zinc blende boron phosphide in F-43m by r2SCAN+rVV10 -> maximum M2 (longitudinal acoustic mode) 3.07 10⁻¹⁵ s³/kg, maximum Brillouin figure of merit n⁷p²/(ρv) 197.1 10⁻⁹ m² s/kg, pressure coefficient of the mean refractive index -0.52 10⁻³ per GPa, maximum stress-optic constant C 8.70 per TPa
monoclinic scandium tungsten carbide (Sc2WC2) in C2/m by PBEsol -> lowest principal resistivity ρ_min at 300 K (phonon scattering only) 29.82 micro-ohm cm, resistivity anisotropy ρ_max/ρ_min 2.04, phonon-limited electrical resistivity at 77 K from the Ziman formula 3.34 micro-ohm cm, phonon-limited temperature coefficient of resistivity α (300 K) 0.460 % per K, Drude scattering time τ at 300 K 12.3 fs, unscreened plasma energy ħω_p calculated with the PBEsol functional 3.27 eV
MAX-phase niobium gallium carbide by r2SCAN -> formation energy -0.60 eV per atom
tetragonal Zn2GeTe4 in I-42m by r2SCAN+rVV10 -> average volume per atom 30.2 Å^3/atom
tetragonal praseodymium silver silicide (PrAg2Si2) in I4/mmm by r2SCAN -> density ρ 7.09 g/cm³, decomposition energy ΔEd (compound minus competing phases) -28 meV per atom, Fermi-level density of states 0.22 per eV per atom
orthorhombic Ca-Pt-Al compound CaPtAl in Pnma by r2SCAN -> formation energy -1.03 eV per atom
orthorhombic barium copper oxide (BaCu3O4) in Cmmm by r2SCAN+U -> MFP above which phonons contribute half of κL at 300 K from the Boltzmann transport equation with r²SCAN+U 9.0 nm, 4-phonon to total scattering rate ratio τ_4ph⁻¹/τ_tot⁻¹ for heat-carrying modes (phonon BTE, r2SCAN+U, 300 K) 8.3 %
orthorhombic titanium aluminum silicide (Ti2AlSi3) in Amm2 by phonons alone in r2SCAN, at 300 K -> electron MFP at 300 K 11.7 nm, phonon contribution to the electrical resistivity at 300 K 20.82 micro-ohm cm
Ca2Mn3O8 in C2/m by r2SCAN -> largest site-resolved magnetic moment 2.51 μB, net magnetization 0.00 T, E(lowest non-FM order) − E(FM) -11 meV per magnetic atom [experiment: ordered moment = 2.5 μB (for Mn, give or take 0.2, the larger of two Mn sites' moments, at 4 K, by neutron diffraction, on a powder)]
tetragonal Ta-Nb-Mo compound Ta5Nb5Mo2 in P4/mmm by r2SCAN, with independent particles -> Im(ñ) of the film at 193 nm 3.10, index of refraction of the film at 193 nm 1.09, thickness needed to block 193 nm light to OD 3 35 nm
cubic PoO2 (polonium dioxide) in Fm-3m by PBE0 -> total magnetic moment per atom 0.00 Bohr magnetons per atom
L21 Co2ZrAl by r2SCAN, Reuss's bound at 300 K -> bulk modulus in the Reuss approximation at T = 300 K from the r2SCAN meta-GGA 143.5 GPa
orthorhombic HfGeSe3 in Pnma by r2SCAN+rVV10 -> total magnetic moment per atom 0.00 Bohr magnetons per atom
Hf8C3N2 in R-3m by r2SCAN -> G-modulus 102 GPa, Young modulus 259 GPa
rhombohedral strontium platinum oxide (Sr4PtO6) in R-3c by r2SCAN -> computed band-gap energy 2.65 eV
chalcopyrite MgSnP2 by ensemble Monte Carlo (on r2SCAN's valleys corrected by HSE06) -> relative decrease in electron velocity between the peak-velocity field and twice that field 29 %, electron peak velocity v_peak 1.405 10⁷ cm/s, field E at which electron vd reaches 90% of v_max 15 kV/cm, electron mobility parallel to the electric field (Monte Carlo) 1400 cm²/Vs, field E_peak of maximum electron drift velocity 22 kV/cm, electron ⟨E⟩ at 100 kV/cm 0.323 eV
tetragonal CuInSiSe4 in I-4 by DD-r2SCANH with spin-orbit coupling -> lowest direct band-to-band transition energy minus band gap in DD-r2SCANH 0.00 eV
Ba3Si4P6 in P21/m by r2SCAN -> average volume per atom 24.4 Å^3/atom [experiment: volume = 23.99 Å³/atom (diffraction)]
rhombohedral S (sulfur) in R-3 by r2SCAN -> high-frequency dielectric constant ε∞ (r2SCAN) 5.23
tetragonal barium niobium oxide (Ba2Nb5O9) in P4/mmm by r2SCAN -> root-mean-square band velocity at EF 5.75 10⁵ m/s, a-axis plasma energy ħω_p 3.65 eV, unscreened plasma frequency along b 3.65 eV, unscreened plasma frequency along c 1.18 eV
olivine-type Mn2SiS4 in Pnma by time-dependent r2SCAN -> position of the main maximum of −Im(1/ε) in TD-DFT 19.8 eV
epsilon-silver vanadium oxide in C2/m by r2SCAN+D4 -> average volume per atom 11.8 Å^3/atom [experiment: volume = 12.13 Å³/atom (diffraction)]
tetragonal BaPbCl2F2(0 0 1) slab in P4mm by r2SCAN+rVV10 -> surface energy σ 0.32 J/m²
monoclinic scandium molybdenum nitride (Sc3MoN4) in P2/c by HSE06 -> phonon mean free path at 50% cumulative lattice thermal conductivity at 300 K (BTE, HSE06) 46.7 nm, proportion of heat-carrying phonon scattering due to 4-phonon interactions at 300 K (Peierls-Boltzmann equation, HSE06 hybrid functional) 8.1 %, proportion of κ_lat remaining with grain-boundary scattering in 50 nm grains at 300 K (HSE06 hybrid functional) 52.4 %
orthorhombic Cs-Au-Hg compound Cs2AuHg in Amm2 by r2SCAN -> bulk modulus 11 GPa
orthorhombic chromium tantalum oxide (Cr3Ta8O24) in Pmm2 by Boltzmann equation in r2SCAN+U (remark: without scattering by electrons or spins; metallic, and in good metals electrons carry most of the heat; the lattice part leaves out scattering by electrons, so may be too high) -> mean phonon thermal conductivity κph at 300 K calculated using r2SCAN with a Hubbard U correction 5.65 W/m·K
hexagonal potassium lead selenide (K6PbSe4) in P63mc by r2SCAN+rVV10 -> G-modulus 5 GPa, Young modulus 12 GPa
hexagonal zirconium selenide (Zr2Se) in P63/mmc by r2SCAN -> bulk modulus 112 GPa
AlB2-type niobium diboride in P6/mmm by linear response in PBEsol -> λ 0.69 [experiment: electron–phonon coupling constant = 0.36 (polycrystal, by McMillan's formula, McMillan formula from calorimetric Tc and Debye temperature)]
BiTaO4 in P-1 by r2SCAN -> phononic thermal conductivity κph parallel to the crystallographic a axis at 300 K from the BTE at the r2SCAN level 1.96 W/m·K, κL along b at 300 K (r2SCAN, phonon BTE) 1.79 W/m·K, c-axis lattice thermal conductivity at 300 K from the Boltzmann transport equation with r2SCAN 2.38 W/m·K, thermal-conductivity-weighted median phonon mean free path at 300 K from r2SCAN BTE calculations 6.5 nm, direction-averaged phonon thermal conductivity of the isotopically pure crystal at 300 K from the Boltzmann transport equation with r2SCAN 2.03 W/m·K, 4ph scattering rate Γ_4ph normalised by the total rate for heat-carrying modes at 300 K (BTE with r2SCAN force constants) 13.1 %
monoclinic HfSe3 (hafnium triselenide) in P21/m by HSE06+D3 -> total magnetic moment per atom 0.00 Bohr magnetons per atom
orthorhombic zirconium palladium silicide (Zr3Pd4Si4) in Immm by r2SCAN -> density ρ 7.59 g/cm³, decomposition energy ΔEd (compound minus competing phases) 9 meV per atom, cohesive energy (E_coh) 5.68 eV per atom, Fermi-level density of states 0.18 per eV per atom